At the vdW-DF3-opt1 level, Cd4ZnSeTe4 (space group I-4m2) shows a direction-averaged hole mass mh (harmonic mean) of 0.119 m0.
Measurements on IrO2 (P42/mnm) find a volume of 10.68 Å³/atom (diffraction). At the r2SCAN level, rutile iridium(IV) oxide shows an atomic volume of 10.6 Å3/atom.
Experimentally, Ti2N (I41/amd) has a = 4.149, c = 8.786 Å (δ). Experimentally, Ti2N (P42/mnm) has a density of 4.913 g/cm³ (X-ray density). According to r2SCAN, δ′-dititanium nitride (space group I41/amd, no. 141) has an a-axis length of 4.129 Å, a lattice parameter c of 8.853 Å, a mass density of 4.830 g/cm³ and a mean nearest-neighbour distance of 2.047 Å.
According to HSE06, AlIn3S6 (aluminum indium sulfide) (space group Cm, no. 8) has an atomic volume of 29.3 Å3/atom.
According to HSE06, Sc4PAsSb2 (space group P2/m) has a bulk modulus B of 83 GPa.
According to r2SCAN, VMnIrNi (space group Pmmm) (remark: doubtful) has an atomic volume of 12.8 Å3/atom.
According to PBEsol, intermetallic Zr4AuIn3 (space group P4/mmm, no. 123) (remark: doubtful) has an electron-phonon coupling constant λ of 0.404.
According to HSE06, BaPd2P2 (barium palladium phosphide) (space group P4/mmm, no. 123) (using the CaPd2P2 cell parameters) has a theoretical band gap of 0.00 eV.
According to r2SCAN, intermetallic Nb5VSn2 (space group P-4m2, no. 115) has an electronic DOS in a window of about ±0.2 eV centered on the Fermi energy of 1.409 states/eV per atom.
At the PBEsol level, ZrWCoSi2 (zirconium tungsten cobalt silicide) (space group I-4m2, no. 119) shows a magnetization M of 0.24 μB per atom.
At the r2SCAN level, Li2GaAlSe2S2 (space group C2, no. 5) (remark: without LO-TO splitting) shows a highest Γ-point phonon frequency of 443 cm^-1.
According to PBEsol+D3(BJ), beta-tellurium(VI) oxide (uniaxially strained by +3% along [0001]) has a theoretical direct band gap of 1.290 eV.
At the WC level, Ba2HFBr2 (space group P-4m2, no. 115) shows a me* of 0.53 m0.
According to HSE06, W2GeC (space group P63/mmc, no. 194) has a theoretical band gap of 0.00 eV.
According to MACE-MPA-0 (machine-learned potential), Na3Mg2BiO6 (sodium magnesium bismuth oxide) (space group C2/m, no. 12) has an atomic volume of 12.1 Å3/atom.
At the TASK level, In2AlN3 (indium aluminum nitride) (space group P-3m1, no. 164) ((0001) in-plane biaxial strain of +2.4%) shows a theoretical direct band gap of 1.980 eV.
At the PET-OMat-S (machine-learned potential) level, Mg2Pd (space group I4/mmm) (on the lattice of Ti2Pd) (remark: without LO-TO splitting) shows a highest Γ-point phonon frequency of 341 cm^-1.
At the LDA level, La2Ni2AsP (space group P-6m2) shows an electronic DOS in a window of about ±0.2 eV centered on the Fermi energy of 0.452 states/eV per atom.
When ZnSiP2 (I-42d) is measured, the density is 3.39 g/cm³ (X-ray) and a = 5.4, c = 10.44 Å. At the r2SCAN level, chalcopyrite-type zinc silicon diphosphide shows a mass density of 3.420 g/cm³, a mean nearest-neighbour distance of 2.280 Å, an a-axis length of 5.373 Å, a lattice parameter c of 10.46 Å and a mean distance between the silicon site and the 4 closest atoms of 2.253 Å.
At the HSE06+D3(BJ) level, In3GaTe2S2 (space group Cm, no. 8) shows a bulk modulus B of 29 GPa.
In experiments on unstrained Mg2SiO4 (ringwoodite, Fd-3m), the density is 3.562 g/cm³. At the r2SCAN level, dimagnesium silicate (space group Fd-3m, no. 227) ((110) in-plane biaxial strain of +3%) shows a mass density of 3.414 g/cm³, a mean nearest-neighbour distance of 1.795 Å, a shortest Si nearest-neighbour distance of 1.675 Å, a distance from Si to its farthest first-shell neighbor of 1.682 Å and an out-of-plane strain normal to (110) of -1.492 %.
According to HSE06, Pd2PtAl (space group P4/mmm) has an atomic volume of 14.5 Å3/atom.
Measurements on Al2O3 (R-3c) find a volume of 8.47 Å³/atom (diffraction). According to OFR2, bixbyite-type aluminium oxide has an atomic volume of 8.8 Å3/atom.
At the r2SCAN level, LaPt3P (lanthanum platinum phosphide) (space group P4mm, no. 99) shows a ΔEf of -1.13 eV per atom.